Formula	Space group	Case	Functional	Remark	Maximum zone-center phonon frequency (no LO-TO splitting) [cm-1]	measured
δ′-NNb	P6₃/mmc, no. 194	-1% biaxial strain in the (0001) plane	r2SCAN meta-GGA	without LO-TO splitting	677	-
Si₂TaZr	R3̄m, no. 166	-	r2SCAN meta-GGA	without LO-TO splitting	373	-
N₂SiZn	R3m, no. 160	-	PET-OMAD-S (machine-learned potential)	without LO-TO splitting	1007	-
CaF2-type CoSi₂	-	at 10 GPa	DFT (PBEsol)	without LO-TO splitting	374	-
SeTeW	R3m, no. 160	-	PBE+D3(BJ)	without LO-TO splitting	276	-
O₂SnZn	I4̄2d, no. 122	-	SevenNet-0 (machine-learned potential)	without LO-TO splitting	471	-
ordered SbP₁.₅As₀.₅Al	P3m1, no. 156	-	DFT-LDA	without LO-TO splitting	441	-
C₂WZr	P6̄m2, no. 187	-	DFT (PBEsol)	without LO-TO splitting	746	-
rock salt BaSe	Fm3̄m, no. 225	-1.5% uniaxial strain along [110]	DFT (PBEsol)	without LO-TO splitting	112	unstrained BaSe (Fm-3m): highest zone-centre phonon 100 cm⁻¹ (infrared reflection TO mode)
B1 AgBr	-	at 6 GPa	DFT (PBEsol)	without LO-TO splitting	120	AgBr (Fm-3m) at ambient pressure: highest zone-centre phonon 79 cm⁻¹ (290 K, far-infrared reflection)
cubic Rb₂S	-	-	DFT (PBEsol)	without LO-TO splitting	146	-
GeTiW	I4mm, no. 107	-	SevenNet-l3i5 (machine-learned potential)	without LO-TO splitting	251	-
TiNb3	P4/mmm	-	PET-MAD-S 1.6 (machine-learned potential)	without LO-TO splitting	221	-
Ir₂TiW	P4/mmm, no. 123	-	DFT (PBEsol)	without LO-TO splitting	267	-
rock salt NSc	-	+1.5% biaxial strain in the (001) plane	r2SCAN meta-GGA	without LO-TO splitting	331	NSc (Fm-3m): highest zone-centre phonon 340.7 cm⁻¹ (film, spectroscopic ellipsometry)
L11 CuPt	-	+3% uniaxial strain along [0001]	EAM (force field)	without LO-TO splitting	225	-
InP	-	at 6 GPa	DFT (PBEsol)	without LO-TO splitting	325	InP (F-43m): highest zone-centre phonon 304 cm⁻¹ (at room temperature, by Raman scattering, on a single crystal)
CNZr₂	P4/mmm, no. 123	-	DFT (PBEsol)	without LO-TO splitting	522	-
BN₂Sb	P4̄m2, no. 115	-	DFT (PBEsol)	without LO-TO splitting	802	-
Al₂C₂Ta₃Ti	P3m1, no. 156	-	SevenNet-l3i5 (machine-learned potential)	without LO-TO splitting	630	-
cubic CZr	-	-	DFT-LDA	without LO-TO splitting	448	zone-centre TO phonon 13 THz (zone-centre optical mode, TO and LO not distinguished)
hexagonal diamond Si	P6₃/mmc, no. 194	-	DFT (PBE)	without LO-TO splitting	498	highest zone-centre phonon 516 cm⁻¹ (4-layer polytype, powder, Raman at room temperature)
C₂HfTa	P4/mmm, no. 123	-	PET-OMAD-S (machine-learned potential)	without LO-TO splitting	633	-
Pt₂Si	I4/mmm, no. 139	-3% biaxial strain in the (001) plane	revPBE	without LO-TO splitting	338	-